Computed values

crystal; symmetry; case; experiment; theory; remark; highest zone-center phonon [cm-1]
CuCNS; P6₃mc, No. 186; -1% biaxial strain in the (10-10) plane; unstrained CuCNS (3-layer polytype, R3m): highest zone-centre phonon 2173 cm⁻¹ (powder, Raman); DFT-r2SCAN; without LO-TO splitting; 2219